Calculated properties

| Compound | Space group | Case | experiment | Method | Remark | Result |
|---|---|---|---|---|---|---|
| Mg1 Ni2 P2(100) surface | I4/mmm | 11.5 Å thick layer | - | OFR2 | - | work function Φ 4.4 eV |
| Hf4 Ru5 Sn1 | P4/mmm | - | - | MACE-MPA-0 (machine-learned potential) | - | stiffness matrix element C44 80.84 GPa; ν (Hill average) 0.295; polycrystalline longitudinal elastic wave velocity vl 4.893 km s⁻¹; transverse acoustic velocity vT in polycrystalline form 2.638 km s⁻¹; θD from the mean sound velocity 341.2 K |
| Mg6 Pd2 Zn1(112̄0) surface | P3̄m1 | 4.6 Å thick layer | - | PBEsol | doubtful | electronic density of states near the Fermi level (within about 0.2 eV) 0.530 states/eV per atom |
| Co1 F6 In1 | R3̄ | neutral Co-on-In antisite, 32 atoms/cell | - | r²SCAN | doubtful: the cells may differ in a second way, such as a distortion that only some of them made, so their differences needn't come from the stated change | electronic density of states near the Fermi level (within about 0.4 eV) 0.213 states/eV per atom |
| Ta2BP | P63/mmc | - | - | PET-OMAD-S (machine-learned potential) | - | stiffness matrix element C44 199.5 GPa; ν (Hill average) 0.235; polycrystalline longitudinal elastic wave velocity vl 5.742 km s⁻¹; transverse acoustic velocity vT in polycrystalline form 3.379 km s⁻¹; θD from the mean sound velocity 465.1 K |
| Al2 Ni1 Sr1 | R3m | substitutional Ag impurity at the Ni site, doped with 25% silver | - | PBEsol+DMFT | - | largest long-lived d-shell local moment in the paramagnetic state 0.047 μB; maximum equal-time d-shell moment 0.929 μB |
| Co4 Ge4 Nb2 Zr1 | Immm | - | - | PBEsol | - | bulk elastic modulus 202 GPa |
| Ni1 Pt1 Ti1 Zn1 | I4̄m2 | neutral Zn vacancy, 32-atom cell, μi = μi(pure element) | - | r²SCAN | - | ΔEf 1.4 eV |
| S2 Te1 Zn3(112̄0) surface | P3m1 | 4.0 Å thick layer | - | optB88-vdW | - | CBM depth below vacuum 3.0 eV |
| 1T-palladium ditelluride | - | substitutional Si impurity at the Pd site, sublattice concentration 1/9 | - | MS-PBEl | - | electronic density of states near the Fermi level (within about 0.4 eV) 0.433 states/eV per atom |
| As2 Ga1 Ni7 | I4/mmm | - | - | r²SCAN | - | electronic density of states near the Fermi level (within about 0.2 eV) 0.444 states/eV per atom |
| Cs1 H1 Na1 P1 | P3m1 | substitutional Ca impurity at the Na site, sublattice concentration 1/9 | - | r²SCAN | - | a-axis lattice constant 5.077 Å; length of lattice vector c 5.031 Å; average distance from the dopant site to its 6 nearest neighbors 2.795 Å; change in cell volume per atom 1.897 % |
| F8 La1 Pd2 | C2/m | substitutional Rh impurity at the Pd site, sublattice concentration 1/6 | - | r2SCAN+rVV10 | - | total magnetization of the cell 0.002 μB; largest local spin magnetic moment μ_spin 0.412 μB |
| Zr₂Si (dizirconium silicide) | I4/mmm | - | - | rVV10 | - | electronic density of states near the Fermi level (within about 0.2 eV) 0.587 states/eV per atom |
| CdS (cadmium monosulfide) | P4₂/mnm | - | CdS (F-43m): volume 24.81 Å³/atom (diffraction) | HSE06 | - | average volume per atom 27 Å³ per atom |
| CuBC₄N₄ (copper(I) tetracyanoborate) | P4̄3m | substitutional Cd impurity at the Cu site, sublattice concentration 1/4 | - | r2SCAN+D3(BJ)-ATM | - | total magnetization of the cell 1 μB; largest local spin magnetic moment μ_spin 0.027 μB |
| CaAg2Ga | R-3m | (11-20) surface, 11.3 Å film | - | HSE06 | - | electronic density of states near the Fermi level (within about 0.2 eV) 0.468 states/eV per atom |
| Pd12 Sc3 Sn1 | P4/mmm | neutral Pd vacancy (site 3 of 5), 32-atom cell, μi = μi(pure element) | - | r²SCAN | - | ΔEf 1.9 eV |
| AgSn4Sb5 | I4/mmm | (100) surface, 8.5 Å film | - | SOGGA | doubtful: it includes the strain energy of another functional's geometry | surface energy γ 0.5 J m-2 |
| Fe4 S4 Se1 Te3 | Cm | - | - | PBEsol+DMFT | - | largest long-lived d-shell local moment in the paramagnetic state 0.455 μB; maximum equal-time d-shell moment 1.714 μB; quasi-particle mass in units of the bare band mass 1.365 |
| Ag1 Ga1 P2 Se6 | P3̄1c | ultrathin sheet, layer number N = 1 | - | SCAN | - | CBM depth below vacuum 4.3 eV |
| Cd1 Hg2 S3 | C2 | substitutional Ga impurity at the Hg site, sublattice concentration 1/8 | - | r2SCAN+D3(BJ) | - | a-axis lattice constant 6.961 Å; b-axis lattice constant 3.970 Å; length of lattice vector c 9.607 Å; average distance from the dopant site to its 2 nearest neighbors 2.274 Å; change in cell volume per atom -5.933 % |
| ScInN2 | Pmma | - | - | SCAN+rVV10 | - | calculated Eg^dir 1.223 eV |
| Hf1 Se3 Te1 Ti1 | Pm | - | - | HSE06+D3(BJ) | doubtful: it includes the strain energy of another functional's geometry | ΔHf -1.2 eV per atom |